Simulation summary

* SiC (P3m1), +3% uniaxial strain along [11-20], other dimensions held: HSE06+BSE refractive index at 589 nm including excitonic effects 2.729 [experimental value: unstrained SiC (phase not stated): refractive index 2.6 (at 1550 nm)]
* Ta2Mo4CrWN4 (I4mm): DFT-r2SCAN cell volume per atom 12.0 Å³/atom
* Zn₂MgSe₃ (Imm2): DFT-r2SCAN theoretical direct band gap 2.293 eV
* CdS (R3m), under biaxial strain of +2.25% in the (0001) plane, other dimensions fixed: Stillinger-Weber (force field) strain energy 11.47 meV atom⁻¹, average in-plane normal stress (+ tensile, − compressive) 3.176 GPa
* CsRbLi4As2 (Pmm2): PBEsol+D3(BJ) (remark: doubtful) hole effective mass mh* harmonically averaged over directions 0.417 m₀
* CdO (Pm-3n): DFT-r2SCAN (remark: without LO-TO splitting) highest Γ-point phonon frequency 559 cm-1 [experimental value: CdO (rocksalt, Fm-3m): highest zone-centre phonon 262 cm⁻¹ (infrared measurements)]
* Rh₃Sc₂Ge (R3̄m): DFT-r2SCAN cell volume per atom 16.2 Å³/atom
* FePt4 (I4/m): DFT-PBEsol formation energy from the elements -0.12 eV per atom